With LDA, we obtain for SrZrO3 (SZO) (Pm-3m) (on the lattice of SrTiO3) a conduction-band effective mass of 0.42 m0.
With GGA-PBE, we obtain for ScAlO3 (scandium aluminate) (R3c) a calculated lowest direct band-gap energy E_dir of 4.758 eV.
Calculations on CaMg2PBi (P3m1) (+2.4% biaxial strain in the (11-20) plane) with GGA-PBE (remark: doubtful) yield a conduction-band effective mass of 0.12 m0.
Calculations on Mg2SbI (R3m) with vdW-DF2 yield a cell volume per atom of 40.2 Å^3/atom.
With GGA-PBE, we obtain for NbZr2HfO8 (Pmm2) (+1.5% uniaxial strain along [100]) a calculated E_g of 0.00 eV.
With HSEsol, we obtain for NaCl-type magnesium selenide a calculated lowest direct band-gap energy E_dir of 3.538 eV. Experiment gives MgSe (zinc blende, F-43m) a band gap of 4.05 eV (300 K).
With PBE+U, we obtain for Mn2TiNa6F18 (P-3m1) a maximum local spin moment of 2.970 μ_B.
With PBE+D3, we obtain for β-tridymite silica (+2.4% biaxial strain in the (0001) plane, other dimensions held) a calculated lowest direct band-gap energy E_dir of 5.156 eV. Measurements on unstrained SiO2 (P42/mnm) find an optical gap of 8.75 eV (single crystal, 290 K, optical absorption threshold).
With GGA-PBEsol, we obtain for NbVO4 (P-421m) a total magnetic moment per atom of 0.33 Bohr magnetons per atom.
With GGA-PBE, we obtain for L21 InMnNi2 (-1.6% biaxial strain in the (001) plane) a calculated E_g of 0.00 eV.
Calculations on GeSi3C (R3m) (+1.2% biaxial strain in the (0001) plane) with GGA-PBE yield a cell volume per atom of 17.3 Å^3/atom.
Calculations on ZrTaNbN3 (Amm2) (+0.75% uniaxial strain along [100]) with GGA-PBEsol yield a cell volume per atom of 10.9 Å^3/atom.
Calculations on NiCoMoSi3 (R3m) (-0.8% biaxial strain in the (0001) plane) with GGA-PBEsol yield a cell length a of 3.748 angstrom, a lattice parameter c of 19.68 angstrom, a D_calc of 6.199 g cm⁻³, a mean distance to the closest neighbouring atom of 2.320 angstrom, a minimum first-shell distance around Ni of 2.303 angstrom and a longest Ni bond length in the first coordination shell of 2.547 angstrom.
Calculations on MgYAuPb (F-43m) with GGA-PBE yield a calculated E_g of 0.00 eV.
With GGA-PBE, we obtain for Ti2CaBaO6 (Imm2) (-2% uniaxial strain along [100]) (remark: doubtful) a longest Ti bond length in the first coordination shell of 2.164 angstrom.
Calculations on Fe2Ti (C2/m) with PET-OMat-S (machine-learned potential) (remark: not the ground state) yield a Voigt–Reuss–Hill shear modulus of 60.98 GPa, a Hill-averaged Young's modulus of 160.2 GPa, a maximum phonon frequency at Γ (simulation cell) of 283.5 cm-1, a Poisson's ratio ν_H in the Hill approximation of 0.314, an aggregate compressional wave velocity V_P of 5.724 km s⁻¹ and a transverse wave speed c_T in a polycrystalline solid of 2.982 km s⁻¹.
With MACE-MPA-0 (machine-learned potential), we obtain for NbTaAl2O8 (Pnc2) (+0.75% biaxial strain in the (100) plane) a cell volume per atom of 10.5 Å^3/atom.
With GGA-PBEsol, we obtain for ordered Hf0.75Ti0.25N (R-3m) a cell volume per atom of 11.0 Å^3/atom.
With mBJ, we obtain for NbTaNa2O6 (Amm2) (remark: doubtful) a conduction-band effective mass of 4.03 m0.
Calculations on NbYC2 (R-3m) with GGA-PBEsol yield a formation energy from the elements of -0.51 eV per atom.
Calculations on beta-PbO2 (P42/mnm) (+0.8% uniaxial strain along [110]) with PET-OMat-S (machine-learned potential) yield a strain energy of 0.488 meV/atom and a uniaxial stress (tension positive) of 1.326 GPa.
With PBE+D3(BJ), we obtain for TaMoSe2Te2 (P-6m2) a lowest Γ-point phonon frequency excluding acoustic modes (imaginary reported as negative) of 28.10 cm-1.
With PET-OMat-S (machine-learned potential), we obtain for TiN (titanium nitride) (-0.5% uniaxial strain along [001]) a lowest Γ-point phonon frequency excluding acoustic modes (imaginary reported as negative) of 482.6 cm-1.
Calculations on TaOTe (Pmn21) with r²SCAN yield an electronic DOS in a window of about ±0.2 eV centered on the Fermi energy of 0.595 states/eV per atom.